DFT results

W4Te3Se5 [Cm]
functional: rev-vdW-DF2
hole mass (harmonic mean over directions): 1.104 m_e

WCo [Pm-3m]
functional: LDA
remark: not the ground state
magnetic moment: 0.00 μB/atom

C4N5S3 [P-1], under 1 GPa pressure
functional: r2SCAN+D3(BJ)
longest distance from N to its first shell of neighbours: 1.625 Å
change in volume: -5.078 %

Bi3TiAl2O9 [P-3m1]
functional: r2SCAN
formation energy: -2.21 eV/atom

Rb3TcO4 [I-42m]
functional: mBJ
electron effective mass: 3.28 m_e

Rb2BaSn2Se4 [C2/m]
functional: SG4
electron effective mass: 0.32 m_e

ZrAu2Al [Fm-3m]
functional: PBEsol
density of states within about 0.2 eV of the Fermi level: 0.349 states/eV per atom
shear modulus (Hill average): 23.93 GPa
Young's modulus (Hill average): 68.25 GPa
elastic constant C11: 168.1 GPa
elastic constant C12: 146.1 GPa
elastic constant C44: 39.98 GPa

Fe2PtPdNi2 [P4/mmm]
functional: PBEsol
elastic constant C13: 182.8 GPa
elastic constant C33: 278.9 GPa
elastic constant C44: 121.8 GPa
largest spin moment on one atom: 2.817 μB
Poisson's ratio (Hill average): 0.322
longitudinal speed of sound in a polycrystal: 5.330 km/s

Ca2HfZr3Ir4 [C222]
functional: MACE-MPA-0 (machine-learned potential)
volume: 22.5 Å³/atom

C6H4ClNO2 [P-1], under 1.5 GPa pressure
functional: r2SCAN+D3(BJ)
volume: 9.9 Å³/atom
experiment: C6H4ClNO2 (P-1) at ambient pressure: volume = 11.04 Å³/atom (90 K, diffraction)

Ta3NbO10 [P1], -1.5% uniaxial strain along [100]
functional: evGW0@r2SCAN
calculated smallest direct gap: 4.854 eV

BaPtGe3 [I4mm]
functional: LAK
density of states within about 0.2 eV of the Fermi level: 0.338 states/eV per atom

Cu4AlInS6 [Cm], +2% uniaxial strain parallel to [001]
functional: HISS
volume: 19.2 Å³/atom

Cu4CdHgBr8 [Amm2]
functional: LDA
calculated band gap: 0.27 eV

Ba3SiAlSn2 [Imm2], in the Ba3GaAlSn2 lattice
functional: BEEF-vdW
density of states within about 0.2 eV of the Fermi level: 0.524 states/eV per atom

Nb3SnO6 [P6_322]
functional: BEEF-vdW
volume: 14.5 Å³/atom

BiPO4 (bismuth phosphate) [I4_1/amd]
functional: HSE06
volume: 13.0 Å³/atom
experiment: BiPO4 (P21/m): volume = 13.44 Å³/atom (diffraction)

AsN2F5 [Immm]
functional: LDA
remark: doubtful: it includes the strain energy of another functional's geometry
formation energy: -1.63 eV/atom

Sr3In2O6 [I4/mmm], -1.5% biaxial strain in the (001) plane
functional: PBEsol
electron effective mass: 0.29 m_e

Ag2SbGaSe4 [Ama2]
functional: r2SCAN
density: 5.390 g/cm³
mean distance to the nearest neighbour: 2.498 Å
lattice constant a: 8.967 Å
lattice constant b: 8.420 Å
lattice constant c: 11.80 Å

Al3Sb2Se [Immm], in the Sc3Sb2Se lattice
functional: r2SCAN
bulk modulus: 50 GPa

Cd2HgSe2Te [P3m1]
functional: Stillinger-Weber (force field)
volume: 29.6 Å³/atom

PdPbI6 [R-3m]
functional: LDA
remark: without LO-TO splitting
highest zone-center phonon: 191 cm-1

BaAg2SiO3Se [Cmm2], (100) biaxial strain, ε = +1%
functional: PBEsol
calculated band gap: 0.16 eV